ordered SnS0.5Se0.5, two-dimensional crystal by HSE06 → calculated band gap 1.38 eV
ZnMgCaN2 (space group P2/c) by PBE0 → calculated band gap 3.12 eV; vs experiment: ZnMgCaN2 (alloy, P-3m1): band gap = 2.45 eV (300 K, band-to-band photoluminescence peak)
Na2HgI4 (space group I-4), +2% biaxial strain in the (001) plane by r2SCAN+D3(BJ) → calculated band gap 2.70 eV
Y2AgGe2 (space group P4/mbm) by WC → calculated band gap 0.00 eV